crystal & space group & expt. & functional & C33 [GPa] & C44 [GPa] & Poisson's ratio (Voigt–Reuss–Hill average) & aggregate compressional wave velocity V$_{P}$ [km/s] & polycrystalline transverse sound velocity [km/s] & Debye characteristic temperature from elastic data [K] \\
\hline
calcium palladium phosphide (CaPd$_{2}$P$_{2}$) & P4/mmm & CaPd2P2 (I4/mmm): Debye temperature = 278 K (single crystal, calorimetric, relaxation calorimetry) & HSE06 & 231.9 & 33.10 & 0.320 & 5.278 & 2.717 & 353.6 \\
Sr$_{2}$Ag$_{2}$SeTeF$_{2}$ & P4mm & - & PBE0 & 64.81 & 29.11 & 0.290 & 3.754 & 2.042 & 243.5 \\
V$_{2}$RuNiSn$_{2}$ intermetallic & I$\bar{4}$2d & - & GGA-PBEsol & 237.3 & 47.60 & 0.352 & 5.293 & 2.529 & 329.4 \\
SrPt2GeAl & I-4m2 & - & HSE06 & 130.4 & 38.58 & 0.371 & 3.712 & 1.681 & 207.9 \\